## rhombohedral Y2GaTe (space group R-3m)
vdW-DF3-opt1 results
V/N: 26.6 Å^3/atom

## monoclinic MgBe2ZnSe3S (space group Cm)
PET-OMat-S (machine-learned potential) results
V/N: 20.2 Å^3/atom

## monoclinic K3RbGe2As4 (space group Cm), uniaxial strain ∥ [100]: +1%
GGA-PBEsol results
V/N: 31.1 Å^3/atom

## hexagonal yttrium dialuminide (YAl2) (space group P6/mmm), ε_biax = +2% in the (0001) plane
MS-B86bl results
V/N: 21.6 Å^3/atom

## BaPtSi3 (space group I4mm)
HSE12s results
V/N: 19.4 Å^3/atom

## YAlO3 (space group P3m1)
MACE-MPA-0 (machine-learned potential) results
V/N: 13.1 Å^3/atom
experiment: YAlO3 (P63/mmc): volume = 12.34 Å³/atom (diffraction)

## Cu2CdSiS2TeSe (space group P1)
r²SCAN results
V/N: 21.9 Å^3/atom

## cubic TlInPd2F6 (space group Fm-3m)
HSE results
V/N: 15.8 Å^3/atom

## SiO2 (space group I41/amd)
GGA-PBEsol results
V/N: 8.6 Å^3/atom
experiment: SiO2 (P3221): volume = 12.57 Å³/atom (diffraction)

## cubic PdTl2F6 (space group Fm-3m)
LDA results
V/N: 15.4 Å^3/atom

## half-Heusler ScPdSb
SevenNet-l3i5+D3(BJ) (machine-learned potential) results
V/N: 20.8 Å^3/atom

## trigonal Ta4W2Ti3 (space group P-3m1)
GGA-PBEsol results
V/N: 16.7 Å^3/atom

## monoclinic Sr3Ca5N4F4 (space group Cm)
HSE results
V/N: 17.0 Å^3/atom

## cubic iron (Fe) (space group Fm-3m), at 2.5 gigapascals
MEAM (force field) results
V/N: 11.6 Å^3/atom
experiment: Fe (Fm-3m) at ambient pressure: volume = 11.58 Å³/atom (diffraction)

## orthorhombic Ga5PAs2Sb2 (space group Imm2)
HSE results
V/N: 24.6 Å^3/atom

## rhombohedral magnesium germanium nitride (MgGeN2) (space group R-3m), ε_biax = -2% in the (10-10) plane
GGA-PBEsol results
V/N: 9.2 Å^3/atom

## double perovskite strontium aluminum tantalate
LDA results
V/N: 11.5 Å^3/atom

## tetragonal RbNaZn2As2 (space group P4mm)
GGA-PBEsol results
V/N: 23.9 Å^3/atom

## rhombohedral InGa3P3Sb (space group R3m)
GFN1-xTB (tight binding) results
V/N: 24.4 Å^3/atom

## monoclinic In2Ga2Te3Se3 (space group Cm)
r2SCAN+D3(BJ) results
V/N: 28.8 Å^3/atom

## tetragonal Ta3Ru (space group P4/mmm)
GGA-PBEsol results
V/N: 16.5 Å^3/atom

## tetragonal Pd2CuIn (space group P4/mmm)
LDA results
V/N: 14.5 Å^3/atom

## orthorhombic silicon disulfide (space group Ibam)
optB88-vdW results
V/N: 24.4 Å^3/atom
experiment: volume = 24.65 Å³/atom (diffraction)

## 8H-silicon carbide, at 4 gigapascals
GGA-PBEsol results
V/N: 10.2 Å^3/atom
experiment: SiC (8-layer polytype, P63mc) at ambient pressure: volume = 10.34 Å³/atom (diffraction)